Calculated properties

According to HSE06@PBE, a (001)-oriented surface of alpha-ReCsO<sub>4</sub> (film thickness 7.3 Å) has a calculated band gap of 6.00 eV.
According to DFT-PBEsol, Cs2Te3 (Immm) has a calculated band gap of 0.63 eV.
According to DFT (LDA), AlNi<sub>5</sub>As (P4/mmm, No. 123) has a calculated band gap of 0.00 eV.
At the DFT (r2SCAN) level, the (010) surface of Au2Sn2Sb (Cmc21) (18.8 Å film) shows a calculated band gap of 0.00 eV.
At the hybrid DFT (HSE06) level, a (110)-oriented surface of ordered Mg<sub>0.5</sub>Zn<sub>0.5</sub>La (Fm-3m, No. 225) (film thickness 10.7 Å) shows a calculated band gap of 0.00 eV.
According to hybrid DFT (HSE06), the (11-20) surface of 4H-Ag (P63/mmc) (7.2 Å film) has a calculated band gap of 0.00 eV. Measurements on bulk Ag (Fm-3m) find a band gap of 0 eV (a metal, no gap).
At the HSE12 level, the (010) surface of CsGeTaS5 (P-1) (13.2 Å film) shows a calculated band gap of 2.40 eV. Experimentally, bulk CsGeTaS5 (triclinic) has a band gap of 1.99 eV.
According to HISS+SOC, SnIn<sub>2</sub>Rh<sub>2</sub> (P4/mbm, No. 127) has a calculated band gap of 0.00 eV.
According to hybrid DFT (HSE06), a (10-11)-oriented surface of GaAg<sub>3</sub>Au<sub>3</sub> (P6<sub>3</sub>/m, No. 176) (film thickness 7.6 Å) has a calculated band gap of 0.00 eV.
At the DFT-PBEsol level, the (010) surface of Hf2ZrIn3 (Cmmm) (13.1 Å film) shows a calculated band gap of 0.00 eV.
According to hybrid DFT (HSE06), CdZn<sub>3</sub>Si<sub>4</sub>As<sub>8</sub> (C2, No. 5) has a calculated band gap of 1.76 eV.
At the DFT (r2SCAN) level, LaYAlGa (I-4m2) shows a calculated band gap of 0.00 eV.
At the HISS+SOC level, a (110)-oriented surface of GaOsNbMg (F-43m, No. 216) (film thickness 6.6 Å) shows a calculated band gap of 0.00 eV.
At the HSE12s level, a (10-10)-oriented surface of β-NaN<sub>3</sub> (film thickness 5.3 Å) shows a calculated band gap of 2.98 eV.
At the DFT-PBEsol level, a (101)-oriented surface of CoTa<sub>4</sub>P (P4/mcc, No. 124) (film thickness 3.8 Å) shows a calculated band gap of 0.00 eV.
According to HISS, Ta2WMo2S10 (Cm) has a calculated band gap of 0.00 eV.
At the hybrid DFT (HSE06) level, the (010) surface of InAl3P3As (Cm) (7.9 Å film) shows a calculated band gap of 2.06 eV.
According to HISS+SOC, a (100)-oriented surface of ordered HgS<sub>0.6</sub>Se<sub>0.4</sub> (C2, No. 5) (film thickness 18.9 Å) has a calculated band gap of 1.32 eV.
According to r2SCAN-L, a (010)-oriented surface of AlCoLa (C2/m, No. 12) (film thickness 8.9 Å) has a calculated band gap of 0.00 eV.
According to hybrid DFT (HSE06), a (010)-oriented surface of NbYO<sub>4</sub> (P2/c, No. 13) (film thickness 5.4 Å) has a calculated band gap of 5.60 eV. Experimentally, bulk NbYO4 (monoclinic fergusonite, C2/c) has a band gap of 4.55 eV (powder, UV-vis diffuse reflectance).
At the hybrid DFT (HSE06) level, a (100)-oriented surface of In<sub>5</sub>Hf<sub>2</sub> (P4/mbm, No. 127) (film thickness 15.3 Å) shows a calculated band gap of 0.00 eV.
According to hybrid DFT (HSE06), Fe<sub>2</sub>C (Pbcm, No. 57) has a calculated band gap of 0.00 eV.
At the hybrid DFT (HSE06) level, Cu<sub>2</sub>Pd<sub>3</sub>Ni<sub>3</sub>Pt<sub>4</sub> (I4/mmm, No. 139) shows a calculated band gap of 0.00 eV.
According to hybrid DFT (HSE06), a (001)-oriented surface of SrGeN<sub>2</sub> (P2<sub>1</sub>/c, No. 14) (film thickness 5.2 Å) has a calculated band gap of 2.31 eV.